Calculated properties

| compound | space group | case | observed | method | remark | volume [Å³/atom] |
|---|---|---|---|---|---|---|
| cubic EuAgMgCa | F-43m | - | - | PET-OMat-S (machine-learned potential) | not the ground state | 28.8 |
| trigonal InLiRbCsH6 | P3m1 | biaxial ε∥ = -0.8%, (0001) plane | - | r2SCAN | - | 16.9 |
| hexagonal TlIn2RbSe4 | P-6m2 | - | - | PET-MAD-S 1.6 (machine-learned potential) | - | 28.0 |
| cubic GaRhRuNb | F-43m | - | - | LDA | - | 14.2 |
| monoclinic Al2B2NAs3 | Cm | - | - | PBEsol | - | 15.4 |
| hexagonal SnZr4C2Sb | P-6m2 | - | - | PBEsol | - | 17.5 |
| triclinic Pb5Sn3O12 | P1 | - | - | r²SCAN+rVV10 | - | 14.6 |
| tetragonal Al2Hg2Sr | I4/mmm | - | - | PBEsol | - | 22.9 |
| Rb4KH5 | R-3m | - | - | PET-OMat-S (machine-learned potential) | - | 26.7 |
| SrSe2 | C2/c | - | - | PET-OMAD-S (machine-learned potential) | - | 27.9 |
| rhombohedral InHf2S | R3m | - | - | SOGGA11 | - | 20.8 |
| monoclinic HgCd2MgSeTe3 | Cm | - | - | r2SCAN | - | 33.3 |
| trigonal lanthanum oxytelluride | P-3m1 | - | La2O2Te (I4/mmm): volume 22.13 Å³/atom (diffraction) | HSE06 | - | 22.4 |
| monoclinic CuAuRb2S2 | C2/m | - | - | PET-OMAD-S (machine-learned potential) | - | 31.1 |
| trigonal Zn3Hg2Cd3S8 | P3m1 | at 4.5 GPa | - | PBEsol+D3(BJ) | - | 20.9 |
| orthorhombic strontium zincate | Pnma | at 8 GPa | SrZnO2 (Pnma) at ambient pressure: volume 13.90 Å³/atom (diffraction) | r²SCAN+D3(BJ) | - | 12.4 |
| monoclinic InAl3ZnCdO8 | Cm | - | - | Hartree-Fock | - | 10.9 |
| rhombohedral Ga5InBP7 | R3m | - | - | HSE12s | - | 19.8 |
| trigonal BiYCsH | P3m1 | - | - | r2SCAN | - | 38.8 |
| LaIn2O4I | P4/mmm | - | - | HSE06 | - | 18.4 |
| monoclinic NbScS4 | C2/m | - | - | LC-ωPBE | - | 24.3 |
| tetragonal InCrHf2 | P4/mmm | ε_[100] = +1.6%, uniaxial | - | PBEsol | - | 18.6 |
| rhombohedral TlAsSe2 | R3m | - | TlAsSe2 (P21/c): volume 27.29 Å³/atom (293 K, diffraction) | WC | - | 24.8 |
| Zn4SSe3 | P-43m | - | - | PET-OMAD-S (machine-learned potential) | - | 21.5 |